MACE-MPA-0 (machine-learned potential) run on cubic Li-Cd compound Li3Cd (space group Pm-3m, #221) (remark: doubtful: the cell and its end members may not have kept one structure) finished: mixing energy relative to Li and Cd in the Fm-3m structure = -174.9 meV atom⁻¹
r²SCAN run on orthorhombic Cu-Al-Sn compound Cu6AlSn (space group Pmm2, #25), neutral Cu monovacancy (site 2 of 4), 32-atom simulation cell, with respect to the elemental phases finished: E_form = 0.70 eV
LDA run on orthorhombic ordered Ta0.5Nb0.5Sb (space group Imm2, #44) finished: unit cell dimension a = 3.666 Å, b-axis length = 3.689 Å, lattice parameter c = 12.05 Å, density ρ = 10.54 g/cm^3, average nearest-neighbor distance ⟨d_NN⟩ = 2.759 Å, shortest interatomic distance = 2.756 Å
mBJ run on Rb2SnF6 (space group P-3m1) finished: calculated maximum bandgap in the neighbourhood of the Fermi energy = 8.332 eV, calculated energy gap between occupied and unoccupied states = 8.332 eV
MACE-MPA-0 (machine-learned potential) run on rhombohedral LiInAg6O4 (lithium indium silver oxide) (space group R-3m, #166) finished: formation energy from the elements = -0.41 eV per atom
r²SCAN run on C40 VSi2(0001) slab (space group P6422, #181), 6.3 Å slab finished: magnetization M = 0.36 Bohr magnetons per atom
r²SCAN run on tetragonal Cd2ZnS2Se (space group I-4m2, #119), neutral Se monovacancy, 30-atom simulation cell finished: calculated maximum bandgap in the neighbourhood of the Fermi energy = 1.458 eV, calculated energy gap between occupied and unoccupied states = 1.458 eV
PET-OMAD-S (machine-learned potential) run on L10 PtZn (space group P4/mmm), (110) surface, 14.2 Å film finished: E_surf = 1.70 J/m2
GGA-PBEsol run on orthorhombic Ta-W-Mo compound Ta2WMo2(010) slab (space group Fmmm, #69), 6.8 Å slab finished: average nearest-neighbor distance ⟨d_NN⟩ = 2.700 Å, slab thickness d between the centres of the outermost atoms = 4.623 Å, shortest interatomic distance = 2.664 Å
GGA-PBE run on tetragonal Ti2CrN3 (titanium chromium nitride) (space group I4/mmm, #139), (110) face, 8.4 Å slab finished: average nearest-neighbor distance ⟨d_NN⟩ = 2.013 Å, slab thickness d between the centres of the outermost atoms = 6.623 Å, shortest interatomic distance = 1.956 Å
GGA-PBE run on zinc-blende FeN (space group F-43m) (remark: doubtful) finished: atomic volume = 9.6 Å³/atom [experiment: volume 9.99 Å³/atom (diffraction)]
GGA-PBE run on A15 Nb3Ga, Al replacing Ga, with 12.5% aluminum finished: D(E) averaged from about 0.4 eV below to about 0.4 eV above E_F = 1.281 states/eV per atom
GGA-PBE run on Ni3Fe (space group Pmmn), (100) surface, 4.1 Å film finished: work function Φ = 4.92 eV
SCAN run on Sc2BiFeO6 (space group R3), neutral Bi interstitial, 40-atom cell, from the pure elements (remark: doubtful: it includes the strain energy of another functional's geometry) finished: E_form = 4.64 eV
GGA-PBEsol run on orthorhombic ordered Ge0.875Sn0.125 (space group Pmn21, #31), neutral antisite Ge on the Sn sublattice, germanium-rich, 32 atoms/cell finished: E_form = 0.26 eV
MACE-MPA-0+D3(BJ) (machine-learned potential) run on monoclinic CaMgO4 (calcium magnesium oxide) (space group P21/c, #14) finished: lowest q = 0 optical phonon frequency ν_opt (minus sign if imaginary) = 118.3 1/cm